First-principles data

* Se3 Si1 Tl2 (P$\bar{1}$, No. 2): the study of doping limits (r²SCAN+rVV10, against HSE06's band edges) p-type doping limit relative to the valence band maximum -0.26 eV
* Ge2 Mn2 U1 (I4/mmm, No. 139): DFT (r2SCAN) total magnetic moment per atom 0.00 μB/atom [experiment: net moment = 1.2 μB/atom (roughly, at a low temperature, by pulsed-field magnetisation, on a single crystal)]
* HfZrO4 (P21/c), Mg on Zr's site: r²SCAN, against HSE06's band edges deepest defect level measured from the nearest band edge 0.99 eV
* olivine-type CaCoGeO$_{4}$: r²SCAN+U (remark: the magnetic order is undecided) total magnetic moment per atom 0.43 μB/atom
* Hf6 Mo11 O48 Rh1 (Cm, No. 8): r²SCAN+rVV10 (remark: the magnetic order is undecided) maximum on-site magnetic moment 0.32 μB, magnetization 0.01 T, energetic preference for ferromagnetism over the lowest-lying alternative ordering 0.0 meV per magnetic atom
* MgGa2SiN4 (Pmn21), carriers: holes: hybrid DFT (HSE06) minimum effective mass of holes over all directions at the HSE06 level 0.88 mₑ, m$_{h}$* in the heaviest direction (HSE06) 1.70 mₑ, assured hole DOS mass m$_{dh}$ calculated with the HSE06 hybrid functional 1.08 mₑ, hole Fermi surface complexity factor (HSE06) 1.0, assured HSE06 complexity factor for holes 1.0, HSE06 minimum direct VB1–VB2 splitting near the VBM 0.04 eV
* Ge6 Ir7 Sc4 (Im$\bar{3}$m, No. 229), (321) face: DFT (r2SCAN) surface energy 2.00 J/m^2
* cubic perovskite SrFeO$_{3}$, (100) face: DFT (r2SCAN) (remark: on the FeO2 side of (100), N next to Fe, H to Fe and O) r2SCAN NH$_{3}$* dissociation barrier 0.61 eV, r2SCAN transition-state energy for NH$_{3}$ dissociation -0.322 eV
* Mg4 Ni1 Rh1 (P6$_{2}$22, No. 180): r²SCAN+rVV10 total magnetic moment per atom 0.00 μB/atom
* Bi1 In3 Se2 (I4/mmm, No. 139): r²SCAN+rVV10 bulk modulus K 54 GPa
* Mn1 Ni5 (Cmmm, No. 65), Al in an interstitial position: DFT (r2SCAN) Δμ$_{tot}$ of the cell upon incorporation of a single Al atom 0.10 μB
* Ge1 Se1 Sn4 Te4 (R3m, No. 160): HSE06+D3 total magnetic moment per atom 0.00 μB/atom
* LiWMoO3(PO4)2 (Cm), neutral W vacancy: r²SCAN+U change in net magnetic moment per vacancy 2 μB
* Ag2 As1 Cu1 O4 (P1, No. 1), Pt-on-Ag substitution: the study of a defect (r²SCAN, along one configuration coordinate) full width at half height of the defect luminescence band at 300 K 0.31 eV, defect Huang-Rhys factor S 11.1
* Pt7 Si2 Sn1 (I4/mmm, No. 139), (116) face: DFT (r2SCAN) r2SCAN molecular adsorption energy of H$_{2}$S -0.99 eV
* Cs1 Hg1 Sb1 Se3 (Cmc2$_{1}$, No. 36): HSEsol total magnetic moment per atom 0.00 μB/atom